Simulation summary

Q: What does PET-OMat-S (machine-learned potential) give for Mg2HgZnS4 [Cm, no. 8] (+1.5% (010) biaxial strain)?
A: The mean atomic volume is 23.6 Å^3/atom.

Q: What does HSE03 give for TiSn3S6Se2 [C2, no. 5] (+1.6% (100) biaxial strain)?
A: The calculated electronic band gap is 0.83 eV.

Q: What does MS0 give for HfAgSi2 [P4/nmm, no. 129]?
A: The DOS within ~0.2 eV of E_F is 0.389 states/eV per atom.

Q: What does MACE-MPA-0 (machine-learned potential) give for Ni5CuIn4 [P4/mmm, no. 123]?
A: The lowest optical-branch frequency at the BZ center (negative for an imaginary mode) is 54.84 cm-1.

Task: estimate the HSE06 hybrid DFT result for Mg2RuH6 [Fm-3m, no. 225].
Answer: lattice parameter a 6.577 Å, density ρ 3.636 g/cc, mean nearest-neighbour (NN) spacing 1.814 Å, shortest Ru nearest-neighbour distance 1.668 Å and longest Ru bond length in the first coordination shell 1.668 Å

Task: estimate the HSE12s result for gamma-PbGe4O9.
Answer: mean atomic volume 12.6 Å^3/atom
Experimentally, it has a volume of 12.59 Å³/atom (diffraction).

Task: estimate the r2SCAN meta-GGA result for RbKSe5 [Cm].
Answer: E_f -0.69 eV/atom

Q: What does SCAN give for MgLaNi2Sb2 [P-3m1, no. 164] (at the lattice parameters of MgLaNi2As2)?
A: The DOS within ~0.2 eV of E_F is 0.442 states/eV per atom.

Q: What does optB88-vdW give for Ta2Ru3 [C2/m]?
A: The DOS within ~0.2 eV of E_F is 0.968 states/eV per atom.

Task: estimate the r²SCAN+D3(BJ) result for TaSeS [R3m] (R3m order with 25% unlike pairs).
Answer: density ρ 7.790 g/cc, mean nearest-neighbour (NN) spacing 2.508 Å, lattice parameter a 3.385 Å and unit cell dimension c 75.26 Å

Task: estimate the DFT-LDA result for C5H13Cl3N2Cd [P21, no. 4] (at the lattice parameters of C5H13Cl3N2Zn).
Answer: average electron effective mass 1.30 m_e

Q: What does PBEsol+D3(BJ) give for Al2PAs [Pmn21, no. 31] (+2.4% uniaxial deformation along [010], cell otherwise fixed)?
A: The hole effective mass (harmonic mean over directions) is 0.355 m_e.

Task: estimate the PET-OMat-S+D3(BJ) (machine-learned potential) result for In4Al2P3Sb2As [R3] (-1.5% biaxial strain in the (10-10) plane).
Answer: mean atomic volume 26.4 Å^3/atom

Q: What does DFT (PBEsol) give for CeBiTe [P4/nmm] (-4.5% biaxial strain in the (100) plane, other dimensions held)?
A: The net spin moment is 0.21 Bohr magnetons per atom.

Q: What does DFT-LDA give for Fe2CrCSn [P4/mmm, no. 123] (remark: doubtful: it includes the strain energy of another functional's geometry)?
A: The E_f is 0.02 eV/atom.

Q: What does DFT (PBEsol) give for SrAg2SnS3Se [P1, no. 1] (+1.5% strain applied along the [010] axis)?
A: The mean atomic volume is 23.9 Å^3/atom.